formula; symmetry; system; method; remark; result; measured
hexagonal Sc₂GeTe; P6₃/mmc; -; HISS; -; calculated electronic band gap 0.0 eV; -
SnGeSe4; C2/m; -; PET-OMAD-S+D3(BJ) (machine-learned potential); doubtful: it relaxed to a cell whose proportions differ from the given one's by over 8%; V/N 22 Å³ per atom; -
hexagonal ZrTiB₄; P6/mmm; 1/1 SL; HISS; -; calculated electronic band gap 0.0 eV; -
monoclinic Sr₂IrCd; Cm; under biaxial strain of +2.25% in the (001) plane; MACE-MPA-0 (machine-learned potential); -; lowest zone-center optical phonon frequency (negative if imaginary) 69.07 cm⁻¹; -
rhombohedral Sn₃Si₅; R3m; -; MS-PBEl; -; calculated electronic band gap 0.4 eV; -
tetragonal barium gallate; I4₁/a; -; DFT-HSE06; -; θ_D from elastic constants 291.1 K; -
tetragonal MgAg₂SnSe₄; P4̄2m; constrained to the MgAg₂SnS₄ lattice; DFT-PBEsol; without LO-TO splitting; highest Γ-point phonon frequency 357 cm⁻¹; -
tetragonal BaGaAlS₄; P4/nbm; -; DFT-HSE06; -; effective mass of electrons 0.39 m0; -
Mg2Si3GeO10; P-1; -; MACE-MPA-0 (machine-learned potential); -; V/N 10 Å³ per atom; -
Lu2In2GaN5; R-3m; -; r2SCAN+D3(BJ); -; calculated electronic band gap 1.7 eV; -
tetragonal BaPtZn₂Sn; I4mm; -; PET-OMat-S (machine-learned potential); without LO-TO splitting; highest Γ-point phonon frequency 157 cm⁻¹; -
chalcopyrite cadmium germanium arsenide; -; -; PET-MAD-S 1.6 (machine-learned potential); -; maximum zone-centre phonon frequency ω_max of the modelled cell 259.1 cm⁻¹; -
hexagonal CuAg; P6/mmm; -; DFT-r2SCAN; -; lowest zone-center optical phonon frequency (negative if imaginary) -59.91 cm⁻¹; -
TiRh2Zn; P4/mmm; -; PBEsol+DMFT; -; "maximum PM-phase persistent d-shell moment 0.084 μ_B; instantaneous d-shell moment (maximum over sites) 1.532 μ_B; quasiparticle mass renormalisation 1.118"; -
rhombohedral BiAlO3; R3c; -; DFT-HSE06; -; calculated electronic band gap 4.2 eV; -
trigonal Mo₃S₂Se₄; P3̄m1; -; r2SCAN+rVV10; -; V/N 20 Å³ per atom; -
tetragonal Ti₂Pt; I4/mmm; -; RPA@r2SCAN; -; formation energy per atom -0.7 eV/atom; -
tetragonal YScIn₂N₄; I4/mmm; pressurized to 4 GPa; DFT-HSE06; without LO-TO splitting; highest Γ-point phonon frequency 526 cm⁻¹; -
tetragonal CeFe₂Si₂; I4/mmm; -; WC; -; density of states within about 0.2 eV of the Fermi energy 1.076 states/eV per atom; -
rhombohedral nickel trifluoride; R3̄c; constrained to the PdF₃ lattice; TPSS; doubtful; near-E_F spin polarization 75.37 %; -
tetragonal Sn₄CGe₃; P4̄m2; -; DFT-PBEsol; -; lowest zone-center optical phonon frequency (negative if imaginary) 41.43 cm⁻¹; -
Zr2ZnAl; Cmmm; -; DFT-r2SCAN; -; formation energy per atom -0.4 eV/atom; -
WC-type ZrSe; -; -; GFN1-xTB (tight binding); -; maximum zone-centre phonon frequency ω_max of the modelled cell 161.5 cm⁻¹; -
trigonal TiZrSeTe₃; P3m1; -; rVV10; -; K_0 34 GPa; -
hexagonal MgBe₃Se₄; P6₃mc; -; PET-OMat-S+D3(BJ) (machine-learned potential); -; formation energy per atom -0.8 eV/atom; -
rhombohedral Mo₂Cr₃Fe; R3̄m; pressurized to 4 GPa; DFT-PBEsol; without LO-TO splitting; highest Γ-point phonon frequency 404 cm⁻¹; -
hexagonal WTi₄C₅; P6̄m2; -; DFT-r2SCAN; -; formation energy per atom -0.3 eV/atom; -
orthorhombic Ga₂Al₂N₃P; Cmm2; -; DFT-PBEsol; -; "Hill shear modulus 82.64 GPa; Young's modulus E in the Hill approximation 209.6 GPa; ν_H 0.268; empirically predicted hardness H_V 12.48 GPa; aggregate compressional wave velocity V_P 7.819 km/s"; -
tetragonal InGaB₂N₄; I4̄2m; pressurized to 3 GPa; PET-OMAD-S (machine-learned potential); -; "orientation-averaged phonon thermal conductivity at 300 K 40.57 W/m-K; phonon thermal conductivity perpendicular to the c-axis at 300 K 40.42 W/m-K; c-axis κ_lat at 300 K 40.87 W/m-K; lattice thermal conductivity (κ_xx + κ_yy + κ_zz)/3 at 300 K with one isotope per element 41.37 W/m-K"; -
orthorhombic Ti₃Al₅; Cmmm; -; DFT (LDA); -; density of states within about 0.2 eV of the Fermi energy 0.689 states/eV per atom; -
Mg3NiO4; Pm-3m; -; PBEsol+DMFT; -; calculated electronic band gap 5.0 eV; -
antimonselite (antimony selenide); -; under uniaxial strain of +1% in the [001] direction; rVV10; without LO-TO splitting; highest Γ-point phonon frequency 206 cm⁻¹; unstrained Sb2Se3 (orthorhombic Pbnm, Pnma): highest zone-centre phonon 213.3 cm⁻¹ (single crystal, Raman spectroscopy)